How well do first-principles methods describe K2HgCl4·H2O (Pbam)?

Volume: calculated: r2SCAN 21.38 Å³/atom | measured: 21.38 Å³/atom (diffraction)